Pb2NbIrO6 (Fm-3m) / r2SCAN / atomic volume: 13.0 Å^3/atom
orthorhombic Ag3GeS4 (Pmn21), +2% uniaxial strain along [001] / PET-MAD-S 1.6 (machine-learned potential) / atomic volume: 22.5 Å^3/atom
C16H12N8O2 (P-1) / r2SCAN+D3(BJ)-ATM / atomic volume: 9.7 Å^3/atom
NbAu3 (Pmmn) / SevenNet-0 (machine-learned potential) / atomic volume: 17.9 Å^3/atom
B8 BaO, -3% biaxial strain in the (10-10) plane / PET-MAD-S 1.6 (machine-learned potential) / atomic volume: 19.9 Å^3/atom
Hf4Mo (C2/m) / r2SCAN / atomic volume: 20.8 Å^3/atom
GaAl5P5N (P3m1) / r2SCAN / atomic volume: 18.7 Å^3/atom
rhombohedral Mn2Pd4InAs (R-3m) / PBEsol / atomic volume: 15.2 Å^3/atom
orthorhombic YIn2Ga2N5 (Immm) / r2SCAN / atomic volume: 11.8 Å^3/atom
orthorhombic BaLaCuS2Se (Cmcm), +3% biaxial strain in the (100) plane / r2SCAN / atomic volume: 28.0 Å^3/atom
Pb6SSeTe4 (Cm), -3% biaxial strain in the (100) plane / PBEsol / atomic volume: 29.5 Å^3/atom
tetragonal BaHfN2 (P4/nmm) / r2SCAN / atomic volume: 17.8 Å^3/atom
trigonal Li2CeN2 (P-3m1) / r2SCAN+D4 / atomic volume: 11.9 Å^3/atom
triclinic C48H20Cl4 (P-1), at 2 GPa / PET-MAD-S 1.6+D3(BJ) (machine-learned potential) / atomic volume: 9.3 Å^3/atom; vs lab value: C48H20Cl4 (P-1) at ambient pressure: volume 10.75 Å³/atom (200 K, diffraction)
Ta3WB3 (R3m) / PBEsol / atomic volume: 12.7 Å^3/atom
monoclinic NbAs2 (C2/m) / r2SCAN / atomic volume: 18.2 Å^3/atom; vs lab value: volume 18.01 Å³/atom (295 K, diffraction)
hexagonal CrWB4 (P6/mmm) / r2SCAN (remark: doubtful) / atomic volume: 8.3 Å^3/atom
tetragonal MgLaAgGa2 (I-4m2) / PET-MAD-S 1.6 (machine-learned potential) / atomic volume: 21.5 Å^3/atom
rhombohedral Sn2Pb2SSeTe2 (R3m) / PBEsol / atomic volume: 29.0 Å^3/atom
orthorhombic Ge2Sn7C (Imm2) / PET-OMat-S (machine-learned potential) / atomic volume: 29.4 Å^3/atom
orthorhombic InGeBi (Pnma) / r2SCAN / atomic volume: 26.3 Å^3/atom
rhombohedral Ni2AuIn4 (R-3m) / SevenNet-0 (machine-learned potential) / atomic volume: 20.0 Å^3/atom
rhombohedral GaBP2 (R3m) / r2SCAN / atomic volume: 15.8 Å^3/atom
hexagonal TaC (P-62m) / r2SCAN / atomic volume: 12.2 Å^3/atom; vs lab value: TaC (Fm-3m): volume 11.04 Å³/atom (diffraction)